Computed values

## As2S2O9 (space group P21/c)
r²SCAN results
calculated band gap: 4.9 eV

## BiInTe2 (space group R-3m)
HSE06 results
remark: without spin-orbit coupling
calculated band gap: 0.0 eV

## BeZnSi2P4 (space group I-42m)
HSE06 results
calculated band gap: 1.5 eV

## double perovskite NbInBa2O6
HSE06 results
calculated band gap: 5.1 eV

## thulium silver telluride TmAgTe2 (space group P3m1)
HSE06 results
remark: 4f levels left out
calculated band gap: 1.8 eV

## calcium indium oxide CaIn2O4 (space group Pnma)
r²SCAN results
calculated band gap: 2.7 eV
lab value: band gap 3.2 eV (powder, approximate, RuO2-loaded photocatalyst)

## copper magnesium oxide CuMg3O4 (space group Pm-3m)
HSE06 results
calculated band gap: 0.9 eV

## Ca3SbBO3 (space group P63/mmc)
DD-r2SCANH with spin-orbit coupling results
calculated band gap: 3.4 eV

## KNdC2O6 (space group Pmn21)
HSE06 results
remark: 4f levels left out
calculated band gap: 6.3 eV

## calcium lanthanum silver fluoride CaLaAgF6 (space group P3)
HSE06 results
calculated band gap: 5.5 eV

## double perovskite OsSm2LiO6
r²SCAN results
remark: 4f levels left out
calculated band gap: 1.2 eV

## CsNO3 (space group Pmmn)
HSE06+D3 results
calculated band gap: 5.3 eV

## sodium magnesium phosphide NaMg4P3 (space group R-3m)
HSE06 results
calculated band gap: 2.0 eV

## cesium silver thorium sulfide CsAgThS3 (space group Cmcm)
HSE06 results
calculated band gap: 3.3 eV

## Zn4Se3S (space group R3m)
G0W0 with spin-orbit coupling results
calculated band gap: 2.7 eV

## manganese molybdenum sulfide MnMo2S4 (space group C2/m)
HSE06 results
calculated band gap: 1.1 eV

## BaHf(BO3)2 (space group R-3)
r²SCAN results
calculated band gap: 5.4 eV

## calcium aluminum arsenide Ca3AlAs3 (space group Pnma)
an optimally tuned hybrid with spin-orbit coupling results
calculated band gap: 1.6 eV

## copper magnesium indium selenide CuMg2InSe4 (space group I-42m)
r2SCAN+rVV10 results
calculated band gap: 1.1 eV

## strontium zinc phosphide SrZn2P2 (space group P-3m1)
HSE06 results
calculated band gap: 1.5 eV
lab value: band gap 1.7 eV (powder, diffuse reflectance)

## sodium manganese fluoride NaMnF4 (space group P21/c)
HSE06 results
calculated band gap: 4.2 eV

## CuPt-ordered Ga0.5Al0.5As
G0W0 with spin-orbit coupling results
calculated band gap: 1.8 eV

## Pa2Pd2Sn (space group P4/mbm)
r²SCAN results
calculated band gap: 0.0 eV

## tantalum tungsten oxide Ta12WO33 (space group C2)
HSE06 results
calculated band gap: 3.7 eV

## strontium calcium titanium oxide SrCaTi2O6 (space group Pmc21)
HSE06 results
calculated band gap: 3.9 eV

## MgAg2GeS4 (space group I-4)
HSE06 results
calculated band gap: 2.4 eV

## ZnNa2GeSe4 (space group I-4)
G0W0 with spin-orbit coupling results
calculated band gap: 3.2 eV

## Al4B6O15 (space group R3)
r2SCAN0 results
calculated band gap: 9.0 eV

## yttrium zirconium oxide Y2ZrO5 (space group Pnma)
G0W0 with spin-orbit coupling results
calculated band gap: 5.2 eV

## Ni-diopside (NiCaSi2O6)
HSE06 results
calculated band gap: 6.0 eV

## GaMoO4 (space group I41md)
r2SCANh results
calculated band gap: 2.0 eV

## SrZn(OH)4·H2O (space group P-1)
HSE06 results
calculated band gap: 5.6 eV